Calculated properties

Sc2SbSe (Pmmn)
functional: optB88-vdW
volume: 24 Å³ per atom

tetragonal Mg₄Sc₅Ni (P4/mmm), -1% [001] uniaxial strain
functional: MACE-MPA-0 (machine-learned potential)
volume: 22 Å³ per atom

cubic UPt₄Ag (F4̄3m)
functional: r2SCAN
volume: 18 Å³ per atom

rhombohedral HgSbP (R3m)
functional: vdW-DF-C09
volume: 24 Å³ per atom

rhombohedral Ga₂Al₂B₃As₇ (R3m), biaxially strained by +3% in the (0001) plane
functional: r2SCAN
volume: 20 Å³ per atom

rhombohedral Cu₈In₃Sn (R3m)
functional: optPBE-vdW
volume: 16 Å³ per atom

corundum-type Mg₄Ta₂O₉ (P3̄c1), biaxially strained by -0.75% in the (0001) plane
functional: HSE06
volume: 11 Å³ per atom
experiment: unstrained Mg4Ta2O9 (P-3c1): volume 10.82 Å³/atom (diffraction)

rhombohedral YTlB₂O₆ (R3̄)
functional: mBEEF
volume: 12 Å³ per atom